{"formula": "demicheleite-(Cl) (bismuth sulfide chloride)", "xc": "PBE", "remark": "it relaxed far from the starting structure", "lattice parameter along the a axis [Å]": 7.676, "lattice constant b [Å]": 3.990, "c-axis lattice parameter [Å]": 11.780, "experiment": "a = 7.7, b = 4, c = 9.87 Å (diffraction, on the paper's own axes)"}
{"formula": "wurtz-stannite AgCd2GaS4", "xc": "PBE", "E_form [eV/atom]": -0.6}
{"formula": "spinel LiTi2O4", "sg": "Fd-3m", "xc": "r²SCAN+D4", "remark": "the same as without the splitting, since it is a metal in r²SCAN+D4", "highest phonon frequency as q → 0 including the nonanalytic term [cm^-1]": 642}
{"formula": "uranium diarsenide", "sg": "#129", "xc": "revPBE+D3", "volume per atom [A^3/atom]": 20, "experiment": "volume = 21.15 Å³/atom (diffraction)"}